DFT results

* SnTa₂O₆ (space group P3̄1m): r2SCAN meta-GGA formation energy per atom -2.6 eV per atom
* SiTeSe (space group C2/m): r2SCAN+rVV10 formation energy per atom -0.3 eV per atom
* Cs4NbInP4 (space group I222): HSE06 hybrid DFT formation energy per atom -0.6 eV per atom
* Gd₃BiMnTi₃O₁₄ (space group R3̄m): r2SCAN meta-GGA formation energy per atom -3.1 eV per atom
* Li₂CoFeO₄ (space group P2/m): r2SCAN+U formation energy per atom -1.8 eV per atom
* AlB2-type VB2 (space group P6/mmm): r2SCAN meta-GGA formation energy per atom -0.8 eV per atom; vs observed: formation enthalpy -203.7 kJ/mol, or -0.7037 eV/atom (298 K, phase equilibria)
* ZnGe₅P₂ (space group P4̄m2): r2SCAN meta-GGA formation energy per atom -0.1 eV per atom
* CsInSb₂As₂ (space group C222₁): r2SCAN+rVV10 formation energy per atom -0.3 eV per atom
* Ti₃SnO₈ (space group P2/m): B3LYP formation energy per atom -2.9 eV per atom
* Li₄FeIr₂O₈ (space group I4/mmm): r2SCAN meta-GGA formation energy per atom -1.3 eV per atom
* Zr₆SiB₁₁ (space group P6̄2m): r2SCAN meta-GGA formation energy per atom -0.9 eV per atom
* Bi6TeO12 (space group C2/m): r2SCAN meta-GGA formation energy per atom -1.2 eV per atom
* KPbTiTaO₆ (space group R3m): r2SCAN meta-GGA formation energy per atom -2.7 eV per atom
* Sr₂PbTi₄SnO₁₂ (space group Imm2): r2SCAN meta-GGA formation energy per atom -3.0 eV per atom
* SrBeAl(BO₃)₂F (space group R3): r2SCAN meta-GGA formation energy per atom -3.1 eV per atom
* CuTa₂O₆ (space group P2₁/c): r2SCAN+U formation energy per atom -2.6 eV per atom
* MgHgSi₂As₄ (space group I4̄): HSE06 hybrid DFT formation energy per atom -0.2 eV per atom
* K₂Cu₃(SeO₃)₄ (space group P1̄): r2SCAN+U formation energy per atom -1.1 eV per atom
* Re₅RuB₂ (space group Amm2): DFT (PBEsol) formation energy per atom -0.2 eV per atom
* CdGa₁₈P₁₈S (space group R3): r2SCANh formation energy per atom -0.5 eV per atom
* LiCaAlSb₂ (space group P3m1): HSE06 hybrid DFT formation energy per atom -0.7 eV per atom
* RuAsSe (space group Pc): r2SCAN+rVV10 formation energy per atom -0.5 eV per atom
* YTe₂Se (space group Cmcm): vdW-DF3-opt2 formation energy per atom -1.1 eV per atom
* Hg₃MoO₆ (space group Ia3̄): r2SCAN+U formation energy per atom -0.9 eV per atom
* GaN (space group P42/mnm): r2SCAN meta-GGA formation energy per atom -0.6 eV per atom; vs observed: GaN (P63mc): formation enthalpy -160 kJ/mol
* MgHfZrN₃ (space group Imm2): r2SCAN meta-GGA formation energy per atom -1.7 eV per atom
* Li₂PdAg₂ (space group R3̄m): rev-vdW-DF2 formation energy per atom -0.2 eV per atom
* Bi₂Sb₄Te₉ (space group P3̄m1): rev-vdW-DF2 formation energy per atom -0.2 eV per atom
* KBa2Nb4O12 (space group I4/mmm): r2SCAN meta-GGA formation energy per atom -3.0 eV per atom
* Mg₇Si₂Bi₂ (space group R3̄m): r2SCAN meta-GGA formation energy per atom -0.2 eV per atom
* Mg₄Rh₇As₆ (space group Im3̄m): r2SCAN meta-GGA formation energy per atom -0.7 eV per atom
* ordered Ga₀.₇₅Al₀.₂₅Sb (space group P4̄3m): r2SCAN+rVV10 formation energy per atom -0.2 eV per atom